Calculated properties

* ordered Sn₀.₅Ge₀.₅S₂ in I-4, tetragonal: DFT-LDA (remark: doubtful: it relaxed to a cell whose proportions differ from the given one's by over 8%) enthalpy of formation -0.39 eV atom⁻¹
* HfVO4 in Cm: PBEsol+U magnetic moment per atom 0.17 μB per atom
* In3GaP4 in Cm, +0.75% biaxial strain in the (001) plane: DFT (PBE) lattice parameter a 15.43 angstrom, length of lattice vector b 4.155 angstrom, unit-cell parameter c 7.131 angstrom, crystallographic density Dx 4.429 g/cc, average nearest-neighbor distance 2.492 angstrom, shortest P–neighbor distance in the first coordination shell 2.425 angstrom
* hafnium zirconium titanium nitride (HfZrTiN₃) in I4mm, tetragonal, +2.25% biaxial strain in the (100) plane: SevenNet-l3i5 (machine-learned potential) strain energy per atom 14.35 meV/atom, avg. in-plane stress (+ = tension) 8.860 GPa
* iron cobalt nitride (Fe₂Co₂N) in P4/mmm, tetragonal, +1.6% biaxial strain in the (001) plane, other dimensions held: r2SCAN meta-GGA density of states within about 0.2 eV of the Fermi energy 0.803 states/eV per atom, near-EF spin polarization -77.09 %, max. atomic spin moment ms 2.824 μ_B
* RbAlO2 in Fd-3m: GW (G0W0 from PBE) computed electronic band gap 5.74 eV
* europium titanium oxide (EuTiO₃) in Pm-3m, cubic, +2.4% biaxial strain in the (110) plane: SevenNet-0 (machine-learned potential) V/N 12.6 Å^3/atom [experimental value: unstrained EuTiO3 (Pm-3m): volume 11.91 Å³/atom (diffraction)]
* Pb4HgS5 in I-4m2: DFT-LDA (remark: doubtful: it includes the strain energy of another functional's geometry) enthalpy of formation -0.26 eV atom⁻¹
* copper cadmium tin oxide (Cu₂CdSnO₄) in P-3m1, trigonal, at 20 GPa: DFT (PBEsol) V/N 12.3 Å^3/atom
* Ge₂Al₂S₅, atomically thin sheet: DFT (PBEsol) (remark: doubtful) workfunction 5.38 eV
* W-Ag compound WAg in Pm-3m, cubic: LDA+SOC density of states within about 0.2 eV of the Fermi energy 1.188 states/eV per atom, average band velocity magnitude at EF 3.523 10⁵ m/s
* Hf5Al2C3 in R-3m: DFT (PBE) V/N 15.9 Å^3/atom
* NiAs-type TiAs: DFT (PBE) density of states within about 0.2 eV of the Fermi energy 0.836 states/eV per atom, average band velocity magnitude at EF 2.874 10⁵ m/s
* La2RuCuSb4 in P-4m2: DFT (PBE) V/N 25.5 Å^3/atom
* Cu4ClI3 in Cm: GFN1-xTB (tight binding) V/N 27.5 Å^3/atom
* TaMoTe4 in P-6m2: rev-vdW-DF2 density of states within about 0.2 eV of the Fermi energy 0.555 states/eV per atom
* ordered Ge₀.₅Si₀.₅O₂ in Cmmm, orthorhombic: r2SCAN meta-GGA (remark: doubtful: it includes the strain energy of another functional's geometry) enthalpy of formation -2.29 eV atom⁻¹
* platinum palladium silicide (PtPd₃Si₄) in Amm2, orthorhombic: MACE-MPA-0 (machine-learned potential) (remark: without LO-TO splitting) highest Γ-point phonon frequency 342 cm^-1
* ordered Cd₀.₅Zn₀.₅Se in R3m, rhombohedral: DFT-LDA lowest optical phonon frequency at Γ (imaginary shown as negative) 40.96 cm^-1
* Ti-Mo-Pt compound Ti₂MoPt in Fm-3m, cubic: DFT (PBEsol) (remark: doubtful) density of states within about 0.2 eV of the Fermi energy 0.347 states/eV per atom
* KAg₂BN₂ in I4/mmm, tetragonal: r2SCAN meta-GGA computed electronic band gap 0.00 eV
* cuprite (Cu₂O): BLYP computed electronic band gap 0.50 eV [experimental value: band gap 2.0 eV (0 K)]
* rutile-type PdF2 in P42/mnm: PET-OMat-S (machine-learned potential) (remark: without LO-TO splitting) highest Γ-point phonon frequency 355 cm^-1
* In2BAl2As5 in R3m: PET-MAD-S 1.6 (machine-learned potential) enthalpy of formation -0.23 eV atom⁻¹